* monoclinic intermetallic Ni₅AgCu₄In₂ in Cm: PBEsol density of states within about 0.4 eV of the Fermi energy 0.547 states/eV per atom
* cubic magnesium zinc cobalt sulfide (MgZnCo₄S₈) in F4̄3m, -3% biaxial strain in the (111) plane: CHGNet 0.3.0 (machine-learned potential) volume 15.9 A^3/atom
* monoclinic As₂Te₅ in C2/m, +1% biaxial strain in the (100) plane: r2SCAN+D3(BJ) density of states within about 0.2 eV of the Fermi energy 0.095 states/eV per atom
* TiCr2S6 in C2/m, -1.5% uniaxial strain along [010]: rVV10 volume 18.1 A^3/atom
* rhombohedral Ba₂SBr₂ in R3̄m: BEEF-vdW hole effective mass mh* harmonically averaged over directions 1.795 m0, isotropic shear modulus μ (Hill approximation) 7.21 GPa, isotropic Young's modulus in the Voigt–Reuss–Hill (VRH) scheme 18.63 GPa, C11 36.94 GPa, C12 12.19 GPa
* trigonal Al₃Ga₃P₄N₂ in P3m1: HSE06 E_f -0.49 eV atom⁻¹
* cubic intermetallic TaRu₇ in Fm3̄m: r2SCAN E_f -0.03 eV atom⁻¹
* trigonal CuCa₂SrSi₂O₈ in P3̄m1: HSE06 magnetic moment 0.07 μB per atom
* tetragonal intermetallic CaPt₂Al in P4/mmm: PBEsol C33 224.9 GPa, C44 62.31 GPa, polycrystalline Poisson's ratio ν (Hill average) 0.325, polycrystalline longitudinal elastic wave velocity vl 4.130 km/s, transverse elastic wave velocity in the polycrystal 2.105 km/s, ΘD (elastic) 274.5 K
* monoclinic C₆HBr₂N₃O₆ in C2, at 4.5 GPa: LDA theoretical band gap Eg 2.01 eV
* tetragonal TaCs₂OCl₅ in I4mm: LDA (remark: doubtful) CBM effective mass 1.15 m0
* tetragonal cesium sodium osmium oxide (CsNaOsO₄) in I4̄, +1% uniaxial strain along [001]: PBEsol CBM effective mass 3.61 m0
* tetragonal intermetallic FeIr₈ in I4/mmm: PET-OMat-S (machine-learned potential) minimum optical phonon frequency ω_min at the Γ point (imaginary modes negative) 111.0 1/cm
* cubic carbon dioxide in Fm3̄m: HSE06 (remark: doubtful: it includes the strain energy of another functional's geometry) energy relative to the P42/mnm phase 4284 meV per atom
* hexagonal cesium scandium sulfide (CsScS₂) in P6₃/mmc, on the lattice of CsTmS2: r2SCAN theoretical direct gap Eg,dir 2.693 eV
* triclinic silica in P1, +2% uniaxial strain along [100]: PET-OMat-S+D3(BJ) (machine-learned potential) volume 17.4 A^3/atom; vs expt.: unstrained SiO2 (P1): volume 14.74 Å³/atom (diffraction)
* tetragonal lanthanum cobalt germanide (LaCoGe) in P4/nmm, spins alternating (001) planes: HSE06 density of states within about 0.4 eV of the Fermi energy 0.421 states/eV per atom, maximum local spin moment 1.824 μ_B
* orthorhombic indium copper oxide (InCuO) in Cmme: MACE-MPA-0 (machine-learned potential) minimum optical phonon frequency ω_min at the Γ point (imaginary modes negative) -37.13 1/cm
* monoclinic intermetallic Ni₃Sn₄ in C2/m, -3.6% uniaxial strain along [100]: PBEsol volume 17.2 A^3/atom; vs expt.: unstrained Ni3Sn4 (C2/m): volume 17.86 Å³/atom (diffraction)
* NbSe₂Cl₂, nanosheet, +1% uniaxial strain in its plane, at right angles to a shortest lattice vector: PBEsol electron affinity χ 4.21 eV
* Li2WF6 in P-31m, P-31m order with 33% unlike pairs: PET-MAD-S 1.6 (machine-learned potential) E_f -2.28 eV atom⁻¹
* rhombohedral Ca₄N₂BrI in R3̄m: PBEsol bulk modulus B 58 GPa
* orthorhombic intermetallic Ir₄Ni₂Pd₃ in Immm: r2SCAN density of states within about 0.2 eV of the Fermi energy 1.519 states/eV per atom
* rhombohedral intermetallic EuNiCu₂ in R3m: TASK magnetic moment 1.79 μB per atom
* Li3SeH in Pm-3m: PBEsol E_f -0.93 eV atom⁻¹
* hexagonal intermetallic MgZn₅ in P6̄2m: r2SCAN volume 15.4 A^3/atom
* Sr2AuAsO6 in C2/m, +1.5% biaxial strain in the (010) plane, other dimensions held: PBEsol hole effective mass mh* harmonically averaged over directions 3.150 m0, mean biaxial stress (tension positive) 3.998 GPa
* Zr4HfSiN2 in P-6m2, +2.4% biaxial strain in the (0001) plane: PBEsol density of states within about 0.2 eV of the Fermi energy 0.627 states/eV per atom, energy relative to the unstrained structure 16.42 meV per atom, mean biaxial stress (tension positive) 6.460 GPa
* Pd3NiSn2Sb6 in R-3, on the lattice of Pd3AuSn2Sb6: AM05 density of states within about 0.4 eV of the Fermi energy 0.465 states/eV per atom
* monoclinic C₄H₄FN₃O in P2₁/c, at 4 GPa: LDA CBM effective mass 3.11 m0
* tetragonal zirconium niobium tantalum germanide (ZrNbTa₂Ge₂) in P4mm: PBEsol+DMFT highest long-lived on-site d-electron moment in the paramagnetic (PM) phase 0.100 μ_B, highest instantaneous on-site magnetic moment of the d electrons 1.736 μ_B, quasiparticle mass renormalization 1.044
* orthorhombic intermetallic Mn₂CuAl₅ in Amm2: PBEsol density of states within about 0.4 eV of the Fermi energy 0.467 states/eV per atom, spin polarization near EF -13.22 %, maximum local spin moment 2.284 μ_B